ordered Sn₂.₅Ge₀.₅As₂ (space group P3m1)
functional: DFT-r2SCAN
average volume per atom: 29.6 Å^3/atom

Rb₂MnCl₄ (space group I4/mmm)
functional: r2SCAN+U
average volume per atom: 29.7 Å^3/atom
measured: volume 29.40 Å³/atom (diffraction)

Sc₂(SO₄)₃ (space group R3̄c)
functional: DFT-r2SCAN
average volume per atom: 14.8 Å^3/atom
measured: volume 14.46 Å³/atom (diffraction)

VOCl₂ (space group C2/c)
functional: r2SCAN+U+rVV10
average volume per atom: 18.6 Å^3/atom

SrInGeH (space group P3m1)
functional: r2SCANh
average volume per atom: 21.8 Å^3/atom

LiCo₂Sb₃As₃ (space group R3̄)
functional: DFT-PBE
average volume per atom: 19.1 Å^3/atom

Hf(TeO₃)F₂ (space group P1̄)
functional: r2SCAN+D4
average volume per atom: 12.3 Å^3/atom

ScCo₃ (space group Pm3̄m)
functional: DFT-PBE
average volume per atom: 12.9 Å^3/atom

Li₃NiGa₂ (space group P3m1)
functional: DFT-r2SCAN
average volume per atom: 12.9 Å^3/atom

NaEuBO₃ (space group C2/c)
functional: DFT-r2SCAN
average volume per atom: 12.1 Å^3/atom

Hf₅Tl (space group P6̄2m)
functional: DFT-r2SCAN
average volume per atom: 22.2 Å^3/atom

CaNiSi₂O₆ clinopyroxene
functional: DFT-PBE
average volume per atom: 11.3 Å^3/atom
measured: volume 10.89 Å³/atom (diffraction)